{"formula": "paraguanajuatite (bismuth selenide)", "case": "2D slab, 1 layer", "xc": "rev-vdW-DF2", "electron affinity [eV]": 5.24}
{"formula": "Sn2GeSSe5", "case": "In substituting for Sn (next to 2 S and 4 Se) in a sheet, 16.7% In", "xc": "revPBE+D3(BJ)", "remark": "doubtful", "net spin moment of the cell [μB]": 1}
{"formula": "brookite TiO2", "sg": "Pbca", "xc": "SevenNet-0 (machine-learned potential)", "volume [Å³ per atom]": 11.1, "experiment": "volume = 10.72 Å³/atom (diffraction)"}
{"formula": "3R-MoSSe", "sg": "No. 160", "case": "2D slab, 2 layers", "xc": "PBE", "remark": "doubtful", "electron affinity [eV]": 3.51}
{"formula": "(100) D023-Ga3Zr surface", "case": "4.0 Å film", "xc": "WC", "theoretical band gap [eV]": 0.00}
{"formula": "(100) CdS3Zn2 surface", "sg": "No. 119", "case": "3.9 Å film", "xc": "PBE", "surface energy [J/m²]": 0.30}
{"formula": "MgGeP2", "sg": "Pna21", "case": "(010) surface, 8.2 Å film", "xc": "r2SCAN", "mean distance to the nearest neighbour [Å]": 2.328, "distance between the film's outermost nuclei [Å]": 6.890, "shortest distance between two atoms [Å]": 2.188}
{"formula": "MoSi6Ta2", "sg": "No. 21", "xc": "PBEsol", "elastic Debye temperature [K]": 587.9}
{"formula": "rhombohedral bismuth triiodide", "sg": "No. 148", "xc": "PBE+D3(BJ)", "formation energy [eV per atom]": -0.80, "experiment": "formation enthalpy = -151 kJ/mol (298 K)"}
{"formula": "MgSe2Zn", "sg": "No. 156", "case": "bromine substituting for selenium (BrSe) (site 2 of 6), 1 in 18", "xc": "PBE", "lattice constant a [Å]": 4.170, "lattice constant c [Å]": 20.53, "mean distance from the doped site to its 4 nearest neighbours [Å]": 2.804, "change in volume per atom [%]": 2.117}
{"formula": "rutile-type zirconia", "sg": "No. 136", "xc": "MACE-MPA-0 (machine-learned potential)", "formation energy [eV per atom]": -3.48, "experiment": "ZrO2 (monoclinic, P21/c): formation enthalpy = -262.3 kcal/mol (298 K)"}
{"formula": "(11-20) CoCu surface", "sg": "No. 187", "case": "5.0 Å film", "xc": "PBE", "density of states within about 0.2 eV of the Fermi level [states/eV per atom]": 1.053, "spin polarisation near the Fermi level [%]": -67.84, "largest spin moment on one atom [μB]": 1.884}
{"formula": "Ca3F6MgO", "sg": "No. 31", "xc": "BLYP", "remark": "doubtful: it includes the strain energy of another functional's geometry", "formation energy [eV per atom]": -3.74}
{"formula": "InN", "sg": "F-43m", "case": "(110) surface, 10.6 Å film", "xc": "revPBE+D3(BJ)", "remark": "doubtful: it includes the strain energy of another functional's geometry", "surface energy [J/m²]": 1.72}
{"formula": "(100) orthorhombic zinc germanium nitride surface", "sg": "No. 33", "case": "8.2 Å film", "xc": "HSE06@PBE", "electron affinity [eV]": 4.08}
{"formula": "Ti2N2O", "sg": "Cc", "case": "(010) surface, 7.7 Å film", "xc": "PBE", "mean distance to the nearest neighbour [Å]": 1.880, "distance between the film's outermost nuclei [Å]": 6.757, "shortest distance between two atoms [Å]": 1.803}
{"formula": "antifluorite rubidium telluride", "sg": "No. 225", "case": "neutral missing rubidium atom (VRb), 24-atom cell", "xc": "r2SCAN+rVV10", "net spin moment of the cell [μB]": 1, "largest spin moment on one atom [μB]": 0.101}
{"formula": "(110) NbRu2Ti surface", "sg": "No. 123", "case": "6.5 Å film", "xc": "PET-OMat-S (machine-learned potential)", "surface energy [J/m²]": 2.28}
{"formula": "(110) zincblende aluminum nitride surface", "case": "12.4 Å film", "xc": "SevenNet-l3i5+D3(BJ) (machine-learned potential)", "surface energy [J/m²]": 2.73}
{"formula": "Ga3AlAs3Sb", "sg": "Pm", "case": "neutral Sb-on-Ga antisite (next to 4 As), 32-atom cell, from the pure elements", "xc": "LDA", "remark": "doubtful: it includes the strain energy of another functional's geometry", "formation energy [eV]": 1.66}
{"formula": "(110) alpha-copper indium diselenide surface", "case": "6.2 Å film", "xc": "PBE", "surface energy [J/m²]": 0.30}
{"formula": "CoNi2Si6", "sg": "Immm", "case": "neutral Co-on-Ni antisite, 36-atom cell", "xc": "PBEsol", "mean outward shift of the defect site's first shell of neighbours [Å]": -0.023, "largest shift of a host atom [Å]": 0.025}
{"formula": "potassium tetrachloropalladate(II) (K2PdCl4)", "sg": "No. 123", "case": "strontium substituting for potassium (SrK), 1 in 8", "xc": "r2SCAN+rVV10", "substitution energy [eV]": -2.02}
{"formula": "(010) Co2NiSi2V surface", "sg": "No. 11", "case": "3.5 Å film", "xc": "PBE", "remark": "doubtful: it includes the strain energy of another functional's geometry", "surface energy [J/m²]": 2.23}
{"formula": "1T-tantalum disulfide", "sg": "No. 164", "case": "2D slab, 1 layer", "xc": "r2SCAN", "work function [eV]": 5.11, "experiment": "TaS2 (P-3m1): work function = 5.2 eV"}
{"formula": "delafossite AgO2Rh", "sg": "No. 166", "case": "manganese substituting for silver (MnAg), 25% Mn", "xc": "PBE", "remark": "doubtful: the moment doesn't fit the electron count, so bands are partly filled on this k-mesh", "net spin moment of the cell [μB]": 4.288, "largest spin moment on one atom [μB]": 3.947}
{"formula": "rocksalt titanium nitride", "sg": "No. 225", "xc": "LDA", "lattice constant a [Å]": 4.177, "density [g/cm³]": 5.639, "mean distance to the nearest neighbour [Å]": 2.088, "shortest distance between two atoms [Å]": 2.088, "experiment": "a = 4.234 Å (rock salt (B1), powder, X-ray diffraction), density = 5.4 g/cm³ (cubic, 293 K)"}
{"formula": "rocksalt hafnium nitride", "case": "neutral carbon interstitial (C_{i}), 32-atom cell, N-rich", "xc": "PBE", "remark": "doubtful", "formation energy [eV]": 4.08}
{"formula": "TaSnS2Se2", "sg": "Pm", "case": "sheet, 2 layers", "xc": "PBEsol", "density of states within about 0.2 eV of the Fermi level [states/eV per atom]": 0.399}
{"formula": "C3Si2Sn", "sg": "No. 156", "case": "neutral missing silicon atom (VSi) (site 2 of 2), 24-atom cell, from the pure elements", "xc": "PW91", "formation energy [eV]": 6.24}
{"formula": "(111) CdMg3 surface", "sg": "No. 221", "case": "5.0 Å film", "xc": "LDA", "mean distance to the nearest neighbour [Å]": 3.059, "distance between the film's outermost nuclei [Å]": 2.656, "shortest distance between two atoms [Å]": 3.055}
{"formula": "(110) AgIO4 surface", "sg": "No. 121", "case": "14.7 Å film", "xc": "HSE06@PBE", "theoretical smallest direct gap [eV]": 2.309}